Calculated properties

formula; space group; case; functional; remark; calculated energy gap [eV]; observed
ordered Sc0.5Al0.5N; P4/mmm, #123; -1% [110] uniaxial strain; DFT-LDA; -; 0.52; -
rock-salt NaBr; -; +1% [001] uniaxial strain; HSE06@PBE; -; 5.28; unstrained NaBr (NaCl structure, Fm-3m): band gap 7.5 eV
YGaN2; P-4m2, #115; -; PBE0; -; 2.35; -
rock-salt LiCl; -; at 6 GPa; GW (G0W0@PBE); -; 9.56; LiCl (Fm-3m) at ambient pressure: band gap 9.4 eV
HgBe2S3; P3m1, #156; -; HSE06@PBE; -; 2.16; -
B1 BaTe; -; at 2 GPa; GW (G0W0@PBE); -; 2.30; -
ordered Mg0.5Hg0.5O; P-4m2, #115; -; DFT-LDA; -; 0.00; -
HfPtSi; F-43m; -1.5% biaxial strain in the (111) plane; GW (G0W0@PBE); -; 1.63; -
BN; F-43m; -0.5% biaxial strain in the (001) plane; GW (G0W0@PBE); -; 6.02; unstrained BN (cubic, F-43m): band gap 6.4 eV
diamond cubic Si; Fd-3m, #227; -; GW (G0W0@LDA); -; 1.14; band gap 1.1 eV (crystalline)
TiAgMoAl5; P4/mmm, #123; -; DFT (PBEsol); -; 0.00; -
θ-Al2Cu; I4/mcm; at 3 GPa; RPBE; -; 0.00; Al2Cu (Al2Cu type, I4/mcm) at ambient pressure: band gap 0 eV (a metal, no gap)
H2CdO2; P-3m1; -1.6% biaxial strain in the (0001) plane; DFT-LDA; -; 1.63; H2CdO2 (P-3m1): band gap 4.45 eV (nanostructure, 40 nm, optical absorption)
half-Heusler ZrPtGe; F-43m; on the lattice of TiPtGe; GW (G0W0@PBE); -; 1.75; -
w-AlN; -; (0001) biaxial strain, ε = +1%; r2SCAN meta-GGA; -; 4.68; unstrained AlN (2H, P63mc): band gap 6.2 eV (direct)
ordered In0.5Al0.5P0.5As0.5; P3m1, #156; (0001) biaxial strain, ε = +1.2%; HSE06@PBE; -; 1.87; -
KTaO3; Pm-3m; -1% biaxial strain in the (001) plane; DFT (PBEsol); -; 2.10; unstrained KTaO3 (Pm-3m): band gap 3.5 eV (powder, diffuse reflectance)
Sr4Te3O; Pm-3m, #221; -; DFT (PBEsol); -; 1.30; -
ordered Mg0.5Zn0.5Se; R-3m, #166; shear strain of +2.25% between the [11-20] and [0001] directions; HSE06@PBE; -; 1.13; -
HfSiC2; P-4m2; +1.5% biaxial strain in the (001) plane; PBE0; doubtful: the step to a band edge, which was taken from another method's bands, may not hold here; 1.34; -
CuWAl6; P4/mmm; -; r2SCAN meta-GGA; -; 0.00; -
Ta2VCN2; Amm2, #38; -; DFT (PBEsol); -; 0.00; -
smithsonite (ZnCO3); -; -; HSE06@PBE; -; 5.84; -
LiISe3; P63, #173; -; PBE+D3; -; 1.30; -
KNbO2; P63/mmc, #194; -; PBE0@PBE; -; 2.61; -
alpha-Li2O; -; +2% biaxial (001) strain at constant perpendicular cell length; HSE06 hybrid DFT; -; 6.50; unstrained Li2O (Fm-3m): band gap 8.0 eV
cubic SrF2; -; -; GW (G0W0@PBE); -; 10.21; -
ordered In0.5Ga0.5P; P3m1, #156; +3.6% uniaxial deformation along [0001], cell otherwise fixed; HSE06@PBE; -; 1.15; In0.5Ga0.5P (phase not stated): band gap 1.83 eV (p-type layer in tandem cell)
ordered Hg0.5Zn0.5S; R3m, #160; lattice parameters set to CdZnS2 values; DFT (PBEsol); -; 0.39; -
AlBN2; P3m1, #156; -; GW (G0W0@PBE); -; 5.55; -
InBr; Cmcm, #63; -; HSE06@PBE; -; 1.10; band gap 2.13 eV (an indirect exciton gap, at 2 K, by wavelength-modulated absorption, on a single crystal)
LiH; Fm-3m; -; HSE06@PBE; -; 4.01; -